Calculated properties

When the copper vanadium cobalt oxide Cu₃V₂CoO₆ (C2, No. 5) is calculated with r²SCAN, the magnetization M is 0.50 μB per atom.

When Ge₄S₂SeTe (Pm, No. 6) (under biaxial strain of -1% in the (001) plane) is calculated with rev-vdW-DF2 (remark: doubtful), the effective mass of electrons is 0.25 m0.

We ran PBE on elemental bismuth (Bi) (P6₃/mmc, No. 194) and found that its crystal density is 10.97 g/cm3, its average distance from each atom to its closest neighbor is 3.524 angstrom, its unit-cell edge length a is 3.524 angstrom, its lattice parameter c is 5.882 angstrom and its shortest Bi–X distance (X any atom) is 3.524 angstrom. In experiments on Bi (R-3m), the density is 9.7 g/cm³ (293 K).

We ran r²SCAN on ordered Sb₂Se₀.₇₅Te₀.₂₅ (P3m1, No. 156) (under biaxial strain of -2.4% in the (0001) plane) and found that its strain perpendicular to the (0001) plane is 3.777 %.

We ran PBE on the tantalum vanadium oxide Ta₃VO₁₀ (Pm, No. 6) (uniaxial [100] strain of -2%) and found that its volume per atom is 13.6 Å3/atom.

When PtCuAl intermetallic (F-43m, No. 216) is calculated with PBEsol, the average DOS within approximately ±0.2 eV of the Fermi level is 0.407 states/eV per atom and the average Fermi velocity is 8.968 10⁵ m/s.

When BiGaSe₂Te (R3m, No. 160) is calculated with optB88-vdW, the ΔE_f is -0.30 eV atom⁻¹.

When Li₂SrGeS₄ (I-42m, No. 121) (under biaxial strain of +1.6% in the (001) plane) is calculated with PBE0@PBE, the theoretical minimum direct energy gap is 3.872 eV. As measured, unstrained Li2SrGeS4 (I-42m) has a band gap of 3.75 eV (powder, optical absorption edge).

We ran PBEsol on Fe₂AlB₂ MAB phase and found that its magnetization M is 0.47 μB per atom. Experiment gives it a saturation moment per atom of 0.5 μB (orthorhombic AlFe2B2 type, powder, SQUID magnetometry).

We ran r²SCAN on antimonic oxide (Sb₂O₅) (P2₁/c, No. 14) (under biaxial strain of +1.6% in the (100) plane) and found that its effective mass of electrons is 0.24 m0.

When the praseodymium aluminum germanide PrAlGe (I4₁md, No. 109) is calculated with LDA, the average DOS within approximately ±0.2 eV of the Fermi level is 4.045 states/eV per atom, the spin polarisation of the electronic states near the Fermi level is 91.18 % and the largest atomic spin magnetic moment is 1.958 Bohr magnetons. In the lab, it shows an ordered moment of 2.29 μB (for Pr, at 1.6 K, by neutron diffraction, on a powder).

We ran MACE-MPA-0 (machine-learned potential) on Heusler Co₂ZnGe and found that its ΔE_f is -0.14 eV atom⁻¹.

When calcite-type scandium orthoborate (R-3c, No. 167) (under biaxial strain of +1% in the (11-20) plane) is calculated with PBE, the unit-cell edge length a is 4.829 angstrom, the lattice parameter c is 15.62 angstrom, the crystal density is 3.304 g/cm3, the average distance from each atom to its closest neighbor is 1.542 angstrom, the minimum distance from B to its nearest neighbors is 1.389 angstrom and the largest B–ligand distance in the first coordination shell is 1.391 angstrom. In experiments on unstrained ScBO3 (calcite type, R-3c), a = 4.75, c = 15.27 Å and the density is 3.45 g/cm³.

When PtCd₄ intermetallic (Ccce, No. 68) is calculated with PET-OMat-S (machine-learned potential) (remark: without LO-TO splitting), the ω_max(Γ) is 161 1/cm.

When ordered Ga₀.₅Al₀.₅As (P3m1, No. 156) is calculated with PBEsol, the Debye temperature (elastic) is 348.6 K.

When TiCo intermetallic (P-6m2, No. 187) is calculated with PBEsol, the unit-cell edge length a is 2.821 angstrom, the lattice parameter c is 3.756 angstrom, the crystal density is 6.849 g/cm3, the average distance from each atom to its closest neighbor is 2.486 angstrom and the shortest Co–X distance (X any atom) is 2.486 angstrom.

When ordered W₀.₅Mo₀.₅O₃ (Fm-3m, No. 225) is calculated with PBEsol, the theoretical VBM–CBM gap is 0.15 eV.

When RuIr (P-6m2) is calculated with PBE, the volume per atom is 14.1 Å3/atom.

We ran PBEsol on Pt₂NiCu₉ intermetallic (P4/mmm, No. 123) and found that its volume per atom is 12.0 Å3/atom.

We ran PBE on the barium copper tungsten oxide Ba₂CuWO₆ (I4/mmm, No. 139) and found that its magnetization M is 0.10 μB per atom.

We ran LDA on Hf₅N₅O₂ (C2/m, No. 12) (uniaxial [010] strain of -0.5%) and found that its average DOS within approximately ±0.4 eV of the Fermi level is 0.123 states/eV per atom.

When Ba3Ti2PbO9 (Amm2) (at 16 GPa) is calculated with CHGNet 0.3.0 (machine-learned potential), the volume per atom is 13.0 Å3/atom.

When the cesium silver scandium fluoride Cs₂AgScF₆ (Fm-3m, No. 225) (constrained to the Cs₂AgGaF₆ lattice) is calculated with PBEsol, the B_0 is 67 GPa.

We ran LDA on the tin zinc oxide SnZnO₂ (P4mm, No. 99) (at 0.5 GPa) and found that its average DOS within approximately ±0.4 eV of the Fermi level is 0.123 states/eV per atom.